Calculated properties

trigonal TeP₂O₆ClF in P3 by HSE06+D3 (remark: doubtful: two programs disagree under rev-vdW-DF2) → lattice constant c 8.089 Å
Co3NiSe4S4 in C2/m by r²SCAN+rVV10 → volume 16.4 Å³/atom
tetragonal Mg₂Y₃ in P4/mmm, neutral Y self-interstitial, 40 atoms/cell by DFT (r2SCAN) → density of states within about 0.4 eV of the Fermi level 1.096 states/eV per atom
Rb2AgBiCl6 in I4/m by SG4 → mean electronic relative permittivity 3.833, long-wavelength refractive index (mean over directions) 1.958, birefringence (extraordinary less ordinary index) 0.022
tetragonal Y₂SiS in I4₁/amd, neutral S vacancy, 32-site supercell, all Δμ = 0 relative to the elemental phases by r²SCAN+SOC (remark: doubtful: it includes the strain energy of another functional's geometry) → formation energy 5.20 eV
tetragonal TaPO₅ in P4/nmm by MACE-MPA-0 (machine-learned potential) → elastic constant C44 51.60 GPa, Poisson's ratio (Hill average) 0.262, longitudinal speed of sound in a polycrystal 6.135 km/s, transverse speed of sound in a polycrystal 3.486 km/s, elastic Debye temperature 500.5 K
orthorhombic CuSbS (010) in Pnma, d_slab = 5.9 Å by DFT-PBEsol → surface energy 0.37 J/m2
hexagonal CaPtAs in P6̄m2, neutral Pt-on-As antisite (site 2 of 2), 36-site supercell, all Δμ = 0 relative to the elemental phases by DFT-PBEsol → formation energy 1.72 eV
hexagonal HfNi₆Zn in P6̄m2 by hybrid DFT (HSE06) → magnetic moment 0.22 μB/atom
Nb2Mo3 in P4/mmm, (110) surface, 4.5 Å film by DFT-PBEsol → surface energy 2.91 J/m2
WNi3Zn2 in P4/mmm, (110) surface, 3.8 Å film by DFT (r2SCAN) → work function 4.44 eV
rhombohedral BaSrSbI (112̄0) in R3m, d_slab = 4.9 Å by hybrid DFT (HSE06) → theoretical smallest direct gap 1.857 eV
orthorhombic SrV₃O₇ in Pmmn by hybrid DFT (HSE06) → lattice constant a 5.278 Å, lattice constant b 10.38 Å, lattice constant c 5.615 Å [experiment: a = 5.298, b = 10.529, c = 5.314 Å (298 K, diffraction, on the paper's own axes)]
Fe4Co5 in I4/mmm, (110) surface, 11.9 Å film by DFT (LDA) → work function 4.92 eV
tetragonal Hf₂ZrIr₉ in P4/mmm by hybrid DFT (HSE06) → density of states within about 0.4 eV of the Fermi level 0.507 states/eV per atom
RaMnSbF in P4/nmm, (100) surface, 6.7 Å film by HSE03 (remark: not the ground state; doubtful: this k-mesh is coarse for a metal) → work function 2.87 eV